First-principles data

With revPBE, we obtain for TiO2-II(001) surface in Pbcn, #60 (9.8 Å thin film) an electron affinity of 4.24 eV. In the lab, TiO2 (phase not stated) shows an electron affinity of 4.1 eV.
With r2SCAN+rVV10, we obtain for β-Bi2O3(001) surface (11.1 Å thin film) an electron affinity of 4.70 eV.
Calculations on the (001) surface of diamond cubic Si in Fd-3m (12.3 Å film, hydrogen-capped) with DFT-LDA yield an electron affinity of 4.10 eV.
With DFT (PBEsol), we obtain for Hg4MgS5(100) surface in I-4m2, #119 (4.1 Å thin film) an electron affinity of 4.28 eV.
With HSE06@PBE, we obtain for a (0001)-oriented slab of SiO2 (around 7 Å in thickness) an electron affinity of 4.52 eV.
Calculations on a nanosheet of Bi2Te2Se in R-3m, #166 (2L) with PBE+D3(BJ) yield an electron affinity of 4.59 eV.
Calculations on a sheet of Mo3Se2S4 with AM05 yield an electron affinity of 4.06 eV.
Calculations on a nanosheet of β-InSe in P63/mmc, #194 (2L) with HSE06@PBE yield an electron affinity of 4.40 eV. In the lab, InSe (layered, R3m) shows an electron affinity of 4.45 eV (few layers).
Calculations on SnSrS3(010) surface in Pnma, #62 (7.7 Å thin film) with HSE06@PBE yield an electron affinity of 4.16 eV.
With DFT (PBEsol), we obtain for TaNO(110) surface in C2/m, #12 (11.1 Å thin film) an electron affinity of 4.35 eV.
Calculations on SnS2(001) surface in Fd-3m, #227 (5.2 Å thin film) with DFT (PBEsol) yield an electron affinity of 4.63 eV. As measured, SnS2 (2H polytype, hexagonal layered, P-3m1) has an electron affinity of 4.16 eV (single crystal, (001) face, 300 K, IPES and XPS secondary electron cut-off).
Calculations on a (100)-oriented slab of In3ScTe4 (around 8 Å in thickness) with HSE06 hybrid DFT yield an electron affinity of 4.31 eV.
With vdW-DF2, we obtain for Al2Ga2InP5(11-20) surface in R3m, #160 (3.9 Å thin film) an electron affinity of 3.68 eV.
Calculations on a nanosheet of In12TeSe10S with PBE0@PBE yield an electron affinity of 3.57 eV.
Calculations on rh-In2O3(0001) surface (4.8 Å thin film) with PBE+D3 yield an electron affinity of 4.47 eV. Experiment gives In2O3 (Ia-3) an electron affinity of 4.5 eV.
Calculations on the (11-20) surface of InGaNAs in P3m1 (7.4 Å film) with DFT (PBEsol) yield an electron affinity of 4.35 eV.
With DFT (PBEsol), we obtain for NaCl-type KI(001) surface (10.5 Å thin film) an electron affinity of 1.70 eV. Experiment gives KI (Fm-3m) an electron affinity of 1.1 eV.
Calculations on AlAs(110) surface (6.1 Å thin film) with r2SCAN meta-GGA yield an electron affinity of 4.98 eV. Experimentally, AlAs (F-43m) has an electron affinity of 3.5 eV (300 K).
Calculations on hexagonal La2O3(0001) surface in P-3m1, #164 (12.4 Å thin film) with vdW-DF2 yield an electron affinity of 2.00 eV. In experiments on La2O3 (P-3m1), the electron affinity is 1.9 eV.
Calculations on a nanosheet of bulk Janus 3R-MoSSe (2L) with HSE06@PBE (remark: doubtful) yield an electron affinity of 3.20 eV.
Calculations on GaInAsP(11-20) surface in P3m1, #156 (4.1 Å thin film) with DFT (PBEsol) yield an electron affinity of 3.59 eV.
With HSE06@PBE, we obtain for CuPt-ordered AlGaAs2(11-20) surface (14.0 Å thin film) an electron affinity of 4.09 eV.
With HSE06 hybrid DFT, we obtain for CuPt-ordered AlInP2(11-20) surface in R3m, #160 (16.2 Å thin film) an electron affinity of 3.89 eV.
With DFT (PBE), we obtain for Te-I(0001) surface (6.0 Å thin film) an electron affinity of 5.13 eV. Experimentally, Te (P3121) has an electron affinity of 4.6 eV.